Calculated properties

## Mo₃SnTe₈ (space group Pmm2, #25)
rVV10 results
volume: 28 A^3/atom

## Ge
PET-OMAD-S (machine-learned potential) results
arithmetic mean of the Voigt and Reuss shear moduli: 39.38 GPa
E_Hill: 98.08 GPa
elastic stiffness coefficient c11: 102.0 GPa
elastic stiffness coefficient c12: 45.32 GPa
elastic stiffness coefficient c44: 49.06 GPa
ν_VRH: 0.245
experiment: shear modulus = 56.46 GPa, Young's modulus = 133 GPa (polycrystal, 298 K), C11 = 129.2 GPa (single crystal, 273 K, high purity), C12 = 47.9 GPa (diamond, single crystal), C44 = 67 GPa (cubic, single crystal, 298 K, adiabatic), Poisson's ratio = 0.28

## Sn₂NiCu₅ (space group Pmm2, #25), -1.6% axial strain in the [010] direction
PBE results
calculated energy gap: 0.0 eV

## A15 HgTi₃
PBE results
E_form: -0.1 eV/atom

## PbBaO₃ (space group Imma, #74)
GLLB-SC results
remark: doubtful
harmonic average of the effective mass of holes over crystal directions: 0.741 m₀

## YScTi2O6 (space group P-3m1)
MACE-MPA-0 (machine-learned potential) results
volume: 12 A^3/atom

## Ir, pressure: 20 GPa
MS2 results
D(E) averaged from about 0.2 eV below to about 0.2 eV above E_F: 0.799 states/eV per atom
average v_F: 8.706 10⁵ m/s

## natroxalate (NaCO₂), -1% axial strain in the [010] direction
PET-OMAD-S (machine-learned potential) results
energy relative to the unstrained structure: 0.299 meV atom⁻¹
σ (uniaxial, tension positive): -0.797 GPa

## NbTa₂Li₃O₉ (space group P-3m1, #164)
PBE results
electron effective mass: 0.42 m₀

## elpasolite Cs2LiLaCl6 (space group Fm-3m), at 3 GPa
PBEsol+D3(BJ) results
remark: without LO-TO splitting
highest phonon wavenumber at q = 0 (without LO–TO splitting): 379 cm⁻¹

## MoO₃ (space group Cmcm, #63), pressure: 1 GPa
optB88-vdW results
calculated energy gap: 0.0 eV
experiment: MoO3 (orthorhombic layered, Pnma) at ambient pressure: band gap = 3.0 eV

## AlTaO4 (space group Cmc21), +1.5% biaxial strain in the (001) plane, other dimensions held
r2SCAN results
remark: doubtful
harmonic average of the effective mass of holes over crystal directions: 1.298 m₀